A sheet of rhombohedral CaPS<sub>3</sub> (R-3) (3 layers) was studied in r2SCAN+D4, where its hole mass (harmonic mean over directions) equals 2.167 m_e.

Within HSE, Sr2CoGe2O7 (P-421m) is found to have a lattice constant a of 8.183 Å and a lattice constant c of 5.347 Å. As measured, Sr2CoGe2O7 (P-421m) has a = 8.162, c = 5.31 Å (2.5 K, powder neutron diffraction).